First-principles data

Formula & Space group & Case & Theory & Remark & Result & measured \\
\hline
RbAu$_2$ & P6/mmm, No. 191 & - & r²SCAN & - & shear modulus μ 12 GPa; Young's modulus 33 GPa & - \\
Fe(OH)Cl & Pc, No. 7 & - & r2SCAN+rVV10 & - & cell volume per atom 13 Å³/atom & - \\
LiBaSb & P63/mmc & - & r²SCAN & - & D$_{calc}$ 4.58 g/cm3; E$_{hull}$ (compound itself excluded from the hull) -65 meV/atom; crystal binding energy relative to isolated atoms 3.20 eV atom⁻¹ & - \\
Mo$_5$B$_3$ & I4/mcm, No. 140 & non-spin-polarized & r²SCAN & - & shear modulus μ 178 GPa; Young's modulus 449 GPa & - \\
TlTi$_2$SbO$_6$ & R3, No. 146 & - & r2SCAN+rVV10 & - & D$_{calc}$ 5.48 g/cm3; E$_{hull}$ (compound itself excluded from the hull) 17 meV/atom; crystal binding energy relative to isolated atoms 5.71 eV atom⁻¹ & - \\
PbCl2-type BaBrCl & Pnma & - & HSE06 & - & calculated E$_{gap}$ 5.6 eV & - \\
RbInW2O8 & P-3m1 & - & HSE06 & - & heat of formation -2.1 eV atom⁻¹ & - \\
MgZr$_3$Nb$_5$ & I4mm, No. 107 & - & r²SCAN & - & D$_{calc}$ 6.93 g/cm3; E$_{hull}$ (compound itself excluded from the hull) 38 meV/atom; crystal binding energy relative to isolated atoms 5.62 eV atom⁻¹; DOS(E$_F$) 1.26 per eV per atom & - \\
SrCdSe2 & R3m & - & r2SCAN+rVV10 & - & net spin moment 0.0 Bohr magnetons per atom & - \\
ordered Br$_{0.5}$Cl$_{3.5}$O & P1, No. 1 & - & rev-vdW-DF2 & - & D$_{calc}$ 2.32 g/cm3 & - \\
FeSiO$_3$ bridgmanite & - & - & r²SCAN & - & D$_{calc}$ 5.23 g/cm3; E$_{hull}$ (compound itself excluded from the hull) 290 meV/atom; crystal binding energy relative to isolated atoms 5.67 eV atom⁻¹ & FeSiO3 (enstatite structure, Pbca): density = 4014 kg/m³ (298 K) \\
Ta$_2$AsTe$_2$ & R3m, No. 160 & - & r²SCAN & - & heat of formation -0.5 eV atom⁻¹ & - \\
FrGdV$_2$O$_7$ & R3m, No. 160 & - & r²SCAN & the magnetic order is undecided & net spin moment 0.6 Bohr magnetons per atom & - \\
tavorite-type Fe(SO$_4$)F & C2/c, No. 15 & transition: Néel & r2SCAN+U fit to orders & - & T_N^MF (total-energy mapping) 229 K; Weiss constant from a fit to ordered spin states -258 K; width of the magnon spectrum from mapping the energies of magnetic orders onto a spin model 25 meV; magnon velocity from energy mapping 12.3 km/s & Curie-Weiss temperature = -194 K (fitted from 200 to 300 K, from the magnetic susceptibility, on a powder) \\
LuAlO$_3$ & Pnma, No. 62 & - & DD-RSH-CAM with spin-orbit coupling & - & calculated E$_{gap}$ 9.1 eV & - \\
CuNiO$_2$ & C2/m, No. 12 & - & r²SCAN & - & cell volume per atom 10 Å³/atom & - \\